Within PBEsol, GaAlN₂ in R3m, No. 160 (keeping the InAlN₂ lattice) is found to have a computed band gap of 1.34 eV.

Within PBE+D3, Mg₃Cd₂Zn₃O₈ in P3m1, No. 156 (+3% uniaxial strain parallel to [11̄00]) is found to have a computed band gap of 0.69 eV.

CuGaSeTe in P3̄m1, No. 164 was studied in LDA, where its ΔE_f equals 0.02 eV atom⁻¹.

Within PBEsol, CdCoO₂ in Pmc2₁, No. 26 (ferromagnetic) is found to have a computed band gap of 0.00 eV.

Within TPSS, CrP in I4/mmm, No. 139 is found to have a N(E) within ~0.4 eV of E_F of 0.437 states/eV per atom and a maximum atom-resolved spin moment of 2.470 μB.

InGaP₂ in P3m1, No. 156 (+2% uniaxial strain parallel to [0001]) was studied in CHGNet 0.3.0 (machine-learned potential), where its average volume per atom equals 23.2 Å^3/atom.

Within PET-OMAD-S (machine-learned potential), Hf2ZrTiN4 in P2/m (remark: without LO-TO splitting) is found to have a highest Γ-point phonon frequency of 595 cm⁻¹.

Pb₄SSeTe₂ in C2/m, No. 12 was studied in PBEsol (remark: doubtful), where its hole effective mass (harmonic mean over directions) equals 0.106 m_e.

Within r2SCAN+D3(BJ), rutile SnO₂ (biaxial ε_∥ = +2.4%, (110) plane) is found to have a lowest zone-center optical phonon frequency (negative if imaginary) of 136.2 cm⁻¹.

SiO2 in P6222 (+1% uniaxial strain along [0001]) was studied in BKS (force field), where its average volume per atom equals 13.8 Å^3/atom. Experiment gives unstrained SiO2 (P6222) a volume of 13.23 Å³/atom (diffraction).

W3MoGeSi7 in Amm2 (+3% biaxial strain in the (010) plane) was studied in PBE, where its average volume per atom equals 14.5 Å^3/atom.

Cd₂V₂O₇ in C2/m, No. 12 (-3.6% biaxial (001) strain at constant perpendicular cell length) was studied in r2SCAN, where its mean nearest-neighbour (NN) spacing equals 1.786 Å, its shortest O–neighbor distance in the first coordination shell equals 1.687 Å and its maximum distance from O to its first-shell neighbors equals 1.749 Å.

ZrPb₄Ge₅ in I4̄, No. 82 was studied in r2SCAN, where its ΔE_f equals 0.26 eV atom⁻¹.

GaScNAs in P3m1, No. 156 was studied in PET-MAD-S 1.6 (machine-learned potential), where its lowest zone-center optical phonon frequency (negative if imaginary) equals 119.1 cm⁻¹.

ScAl₃O₆ in Pm, No. 6 (keeping the GaAl₃O₆ lattice) was studied in PBE, where its hole effective mass (harmonic mean over directions) equals 0.834 m_e.

Cu₄In₃GaO₈ in P2/m, No. 10 (+3% uniaxial strain parallel to [100]) was studied in PBEsol, where its average volume per atom equals 13.2 Å^3/atom.

Within PET-OMAD-S (machine-learned potential), Bi2CdS4 in I-42d is found to have a lowest zone-center optical phonon frequency (negative if imaginary) of 25.68 cm⁻¹.

Sc3Ga2AlN6 in Cm (-0.8% biaxial strain in the (100) plane) was studied in PBE, where its lowest zone-center optical phonon frequency (negative if imaginary) equals 114.0 cm⁻¹, its direction-averaged optical dielectric constant equals 6.309 and its directionally averaged long-wavelength refractive index equals 2.512.

Within LDA, Sn₃Si₅ in P4̄3m, No. 215 is found to have a K_0 of 73 GPa.

MgZnO2 in P-4m2 (+2.4% biaxial strain in the (100) plane) was studied in GW (G0W0 from PBE), where its computed band gap equals 3.32 eV. Experimentally, MgZnO2 (alloy, P63mc) has a band gap of 4.5 eV (film).

Ge5SiN8 in R-3m was studied in PBE, where its computed band gap equals 2.10 eV.

Within PBE, InCuH₂O₂ in P4̄m2, No. 115 (at 4 GPa) is found to have a change in cell volume of -5.714 %.

demicheleite-(I) (BiSI) in Pnma (-4.5% uniaxial strain along [100], other dimensions held) was studied in r2SCAN+rVV10, where its CBM effective mass equals 0.35 m_e.

Within SevenNet-0 (machine-learned potential), LaBiAl₂O₆ in P3̄m1, No. 164 is found to have an average volume per atom of 13.4 Å^3/atom.

Within r2SCAN, NiSi₂ in I4/mmm, No. 139 is found to have a ΔE_f of 0.10 eV atom⁻¹. In experiments on NiSi2 (Fm-3m), the formation enthalpy is -85.8 kJ/mol.

Fe₅Co₃Ni₂ in Cmmm, No. 65 (biaxial ε_∥ = +1%, (001) plane) was studied in PBEsol, where its cell length a equals 3.599 Å, its lattice parameter b equals 18.06 Å, its unit-cell parameter c equals 3.329 Å, its mass per unit volume equals 8.801 g/cc, its mean nearest-neighbour (NN) spacing equals 2.447 Å and its shortest Co–neighbor distance in the first coordination shell equals 2.441 Å.

Within BLYP, SrCaCd₄Sb₄ in C2/m, No. 12 (remark: doubtful: it includes the strain energy of another functional's geometry) is found to have a ΔE_f of -0.52 eV atom⁻¹.

HfMoCN in P3m1, No. 156 (+4.5% shear deformation between [112̄0] and [0001]) was studied in optB88-vdW, where its computed band gap equals 0.00 eV.

In₃Cu₅O₄ in Cm, No. 8 was studied in MACE-MPA-0 (machine-learned potential), where its lowest zone-center optical phonon frequency (negative if imaginary) equals -82.26 cm⁻¹.

Ba₂CaMoO₆ in I4/m, No. 87 was studied in PBE, where its ε_s equals 34.2.

NiAu4 in Im-3m (on the lattice of NiHg4) was studied in PBEsol, where its computed band gap equals 0.00 eV.

Ni4AlAs3 in P-3m1 (P-3m1 order with 12% unlike pairs) was studied in r2SCAN (remark: doubtful: it includes the strain energy of another functional's geometry), where its configurational energy (P6̄m2 ordering taken as zero) equals 16.07 meV/atom.